First-principles data

Task: estimate the LDA result for Li2InPb (Fm-3m).
Answer: lowest optical phonon at the zone centre (negative if imaginary) 74.84 cm⁻¹

Task: estimate the r2SCAN result for RuCoAl2 (P4/mmm).
Answer: lattice constant a 2.917 Å, lattice constant c 5.803 Å, density 7.197 g/cm³, mean distance to the nearest neighbour 2.509 Å, shortest distance from Co to its first shell of neighbours 2.497 Å and longest distance from Co to its first shell of neighbours 2.497 Å

Task: estimate the vdW-DF-cx result for B2 TaRu (Pm-3m).
Answer: volume 15.6 Å³ per atom
Experiment gives it a volume of 16.19 Å³/atom (diffraction).

Q: What does PBEsol give for GeO$_6$Si$_2$ (C222, #21) (+3% uniaxial strain along [001], other dimensions held)?
A: The computed band gap is 4.06 eV.

Q: What does PBE+D3(BJ) give for Mo$_2$Se$_3$Te (Pmm2, #25)?
A: The lattice constant a is 3.333 Å, the lattice constant b is 13.05 Å, the lattice constant c is 5.763 Å, the density is 7.374 g/cm³, the mean distance to the nearest neighbour is 2.559 Å and the shortest distance from Se to its first shell of neighbours is 2.522 Å.

Task: estimate the SCC-DFTB (tight binding) result for Si (C2/m).
Answer: transverse speed of sound in a polycrystal 5.049 km/s and elastic Debye temperature 602.2 K
Experiment gives Si (Fd-3m) a transverse speed of sound of 5.33 km/s and a Debye temperature of 640 K.

Q: What does rev-vdW-DF2 give for B$_6$N$_5$Sb (P$\bar{6}$2m, #189)?
A: The volume is 10.9 Å³ per atom.

Task: estimate the MACE-MPA-0 (machine-learned potential) result for γ-HTi (P4$_2$/mmc, #131).
Answer: lowest optical phonon at the zone centre (negative if imaginary) 166.9 cm⁻¹

Task: estimate the r2SCAN result for a two-dimensional (2D) nanosheet of SeTeTi (remark: doubtful).
Answer: work function 4.94 eV

Q: What does MACE-MPA-0 (machine-learned potential) give for Ge$_6$Mn$_3$Nb$_3$Y (P6mm, #183) (+1.6% biaxial strain in the (0001) plane)?
A: The volume is 17.7 Å³ per atom.

Q: What does PBE give for hexagonal NW (P$\bar{6}$m2, #187) (+3.6% uniaxial strain along [1-100])?
A: The mean transverse strain is -0.832 %.

Q: What does B3LYP give for CsBa2PI2 (P-6m2) (+1.12% shear strain between [0001] and [11-20])?
A: The computed band gap is 2.16 eV.

Q: What does Stillinger-Weber (force field) give for Cd$_2$S$_3$Zn (P3m1, #156)?
A: The volume is 23.0 Å³ per atom.

Task: estimate the revPBE result for hexagonal-diamond Ge (-0.5% uniaxial strain along [11-20]).
Answer: lowest optical phonon at the zone centre (negative if imaginary) 50.58 cm⁻¹

Q: What does r2SCAN give for MgCdHg8Se10 (P3m1)?
A: The formation energy is -0.40 eV per atom.

Q: What does PET-OMat-S (machine-learned potential) give for m-HfO$_2$ (+1% biaxial strain in the (001) plane)?
A: The volume is 11.8 Å³ per atom.
When unstrained HfO2 (P21/c) is measured, the volume is 11.53 Å³/atom (diffraction).